r2SCAN+rVV10 predicts that Cs₉Rb₁₀In(N₃)₂₀ (space group P1) has an average volume per atom of 19 Å^3/atom.

r²SCAN predicts that ZnTa2O6 (space group P42/mnm) has an average volume per atom of 11 Å^3/atom. When ZnTa2O6 (Pbcn) is measured, the volume is 11.32 Å³/atom (diffraction).

r²SCAN gives Na₂ScHf₂As₃S₂ (space group I4/mmm) an average volume per atom of 21 Å^3/atom.

r²SCAN gives Ni4Pd5 (space group Immm) an average volume per atom of 13 Å^3/atom.

HSE predicts that Ba7Cu8PtSi16O48 (space group P1) has an average volume per atom of 14 Å^3/atom.

r²SCAN gives manganese uranate (space group Pbcn) an average volume per atom of 13 Å^3/atom. In the lab, MnUO4 (Imma) shows a volume of 13.06 Å³/atom (diffraction).

r²SCAN predicts that LiScHf2S6 (space group P-31m) has an average volume per atom of 22 Å^3/atom.

r²SCAN gives NaLi4CuAs2 (space group R3m) an average volume per atom of 15 Å^3/atom.